According to HSE06@PBE, AlBaSiH (P3m1, no. 156) (-0.5% biaxial strain parallel to (0001)) has a computed E_gap of 1.17 eV.
Measurements on ZnS (sphalerite, F-43m) find a band gap of 3.54 eV (298 K). At the DFT (r2SCAN) level, the zinc sulfide ZnS (P6_3/mmc, no. 194) shows a computed E_gap of 0.81 eV.
At the DFT (PBE) level, the bismuth aluminum oxide BiAlO3 (I4/mcm, no. 140) shows a computed E_gap of 1.59 eV.
At the RPBE level, Pt8GeSi3 (Pm, no. 6) (in the Ni8GeSi3 lattice) shows a computed E_gap of 0.00 eV.
When unstrained Ti (P63/mmc) is measured, the band gap is 0 eV (a metal, no gap). At the DFT (r2SCAN) level, alpha-Ti (uniaxially strained by +4.5% along [11-20], zero transverse strain) shows a computed E_gap of 0.00 eV.
According to DFT (PBE), TiMoSe2S2 (P-6m2) has a computed E_gap of 0.00 eV.
Experiment gives TiO2 (P42/mnm) a band gap of 3.02 eV (rutile, indirect). According to DFT (r2SCAN), rutile TiO2 (P4_2/mnm, no. 136) has a computed E_gap of 2.22 eV.
Measurements on unstrained AlAgO2 (Pna21) find a band gap of 2.95 eV (powder). At the PBE0@PBE level, 2H delafossite AlAgO2 (+4.5% biaxial strain parallel to (0001)) shows a computed E_gap of 3.59 eV.
As measured, Si0.5Ge0.5 (alloy, amorphous) has an optical gap of 1.45 eV (film, hydrogenated a-Si,Ge:H, about 50 at.% Ge, glow discharge, Tauc plot). At the r2SCAN+SOC level, wurtzite SiGe shows a computed E_gap of 0.61 eV.
Measurements on CaTiO3 (Pnma) find a band gap of 3.5 eV (powder). At the GW (G0W0 from LDA) level, cubic CaTiO3 (Pm-3m) shows a computed E_gap of 3.55 eV.
Measurements on unstrained Cu2O (cuprite, Pn-3m) find a band gap of 2.17 eV (single crystal, 1.2 K, optical absorption). According to r2SCANh, Cu2O (Pn-3m) (-1.2% biaxial strain in the (111) plane) has a computed E_gap of 1.53 eV.
According to MS2, the titanium cobalt nickel silicide Ti4CoNi3Si4 (Pm, no. 6) has a computed E_gap of 0.00 eV.
At the rev-vdW-DF2 level, Mo3WSSe7 (P3m1, no. 156) shows a computed E_gap of 0.57 eV.
According to PBE+D3(BJ), VWP2Cl2 (P-6m2) has a computed E_gap of 0.00 eV.
At the DFT (r2SCAN) level, LiPSe2 (Cc, no. 9) shows a computed E_gap of 1.05 eV.
According to r2SCAN+D4, AgCu (P3m1) has a computed E_gap of 0.00 eV.
When unstrained ZnO (zinc blende, F-43m) is measured, the band gap is 3.27 eV. According to DFT (PBE), zinc-blende ZnO (+2% biaxial strain parallel to (111)) has a computed E_gap of 0.57 eV.
At the PBE0@PBE level, Al4Ga4P7As (P3m1, no. 156) (uniaxial [0001] strain of -0.5%) shows a computed E_gap of 2.56 eV.
According to PBE+D3(BJ), HfTe2 (P-3m1) (-4.5% uniaxial strain along [1-100]) has a computed E_gap of 0.00 eV.
According to DFT (PBE), the lithium niobium oxide Li7NbO6 (R3, no. 146) (+1% biaxial strain parallel to (0001)) has a computed E_gap of 3.75 eV.
According to DFT (PBEsol), Te11Se (C2, no. 5) (+1% biaxial strain parallel to (001)) has a computed E_gap of 0.00 eV.
According to PBE0, In2BAlN4 (Cm, no. 8) has a computed E_gap of 2.36 eV.
When In2O3 (R-3c) is measured, the optical gap is 3.7 eV (corundum (α)). At the HSE06@PBE level, rh-In2O3 shows a computed E_gap of 2.40 eV.
At the HSE06@PBE level, cotunnite-type CaH2 (Pnma) (-1.6% biaxial strain in the (010) plane) shows a computed E_gap of 4.12 eV.